Simulation summary

SrGeCrNbO₆ (F4̄3m); r2SCAN meta-GGA; net magnetization 0.3 μB/atom
ordered GaP₀.₂₅As₀.₇₅ (I4̄2m); PBE0; calculated band gap 1.8 eV; vs experimental value: GaP0.25As0.75 (alloy, F-43m): band gap = 1.72 eV (film, photoluminescence)
zinc-blende CdS; PET-OMat-S+D3(BJ) (machine-learned potential); bulk modulus B 58 GPa; vs experimental value: CdS (P63mc): bulk modulus = 59 GPa
Ta₄PBr (P4mm); MACE-MPA-0 (machine-learned potential); bulk modulus B 59 GPa